Calculated properties

Bi2SiO5 in Cmc21 by r2SCAN → self-trapping energy for holes 0.34 eV, depth of the in-gap state of the self-trapped hole 1.19 eV
rhombohedral LaHfN2(10-17) surface in R-3m by r2SCAN → WF 2.04 eV
tetragonal Li6SbAs in I4_1/amd by r2SCAN → density ρ 3.10 g/cm3, formation energy ΔEcp relative to the most competing phases 26 meV/atom, crystal binding energy relative to isolated atoms 2.62 eV/atom
triclinic Ag4AuRu3(SO4)8(001) surface in P-1 by r2SCAN → surface energy 0.37 J m⁻²
cubic TiFeOsSi(331) surface in F-43m, non-spin-polarized by r2SCAN (remark: may be polar) → surface energy 3.09 J m⁻²
CsCl-type RbBr in Pm-3m by r2SCAN+rVV10 → G 12 GPa, Young's modulus 30 GPa [experimental value: RbBr (NaCl structure, Fm-3m): Young's modulus = 16.71 GPa (polycrystal, 298 K, Voigt-Reuss-Hill average of single-crystal constants, from single-crystal elastic constants); RbBr (rock salt, Fm-3m): shear modulus = 6.35 GPa (single crystal, 300 K, Hill average of measured single-crystal constants, ultrasonic pulse)]
monoclinic K2CuNbOTe3 in P2_1/c by r2SCAN → V/N 31.3 Å³ per atom
monoclinic LiCa4GaAs2Te3(101) surface in P2/m by r2SCAN+rVV10 (remark: may be polar) → surface energy 0.70 J m⁻²
monoclinic Rb3La2V3O12 in C2/c by G0W0 with spin-orbit coupling → calculated band gap 6.16 eV
BaFeO2 in P42/mmc by r2SCAN+U → FM stabilisation energy against the most favourable competing order -121 meV per magnetic atom
Ir2ZnTe in P4/nmm, (001) surface by r2SCAN → surface energy 0.06 J m⁻²
pyrite-type palladium diselenide(100) surface by r2SCAN → DFT-r2SCAN adsorption energy of atomic oxygen 2.06 eV, ΔE_ads(CO) at the r²SCAN level -0.25 eV, r²SCAN adsorption energy difference ΔE_O − ΔE_CO 2.32 eV
monoclinic magnesium tantalate in C2/m by HSE06 → V/N 12.4 Å³ per atom [experimental value: MgTa2O6 (P42/mnm): volume = 11.38 Å³/atom (diffraction)]
orthorhombic CoNi2B3(170) surface in Cmcm by r2SCAN → surface energy 2.35 J m⁻²
monoclinic LiCa7Mg16F48 in P2 by r2SCAN0 (remark: the magnetic order is undecided) → largest atom-resolved magnetic moment 0.49 Bohr magnetons, magnetization 0.01 T
AlTe in C2/m, (20-1) surface by r2SCAN+rVV10 → surface energy 0.11 J m⁻²